Calculated properties

| Formula | Space group | Case | measured | Method | Calculated band gap Eg [eV] |
|---|---|---|---|---|---|
| tetradymite (Bi2Te2S) | - | two-dimensional (2D) nanosheet, 1-layer | bulk Bi2Te2S (R-3m): band gap 0.22 eV (polycrystal, from the Seebeck coefficient against temperature) | LDA | 0.85 |
| GeSb2Se2Te2 | R3m, #160 | - | - | HSE03 | 0.46 |
| Mo2S3Te | P21/m | - | - | HSE06 | 0.91 |
| ZnS(001) | P42/mnm, #136 | 11.4 Å thick | bulk ZnS (zincblende, F-43m): band gap 3.68 eV (300 K) | PBEsol | 2.43 |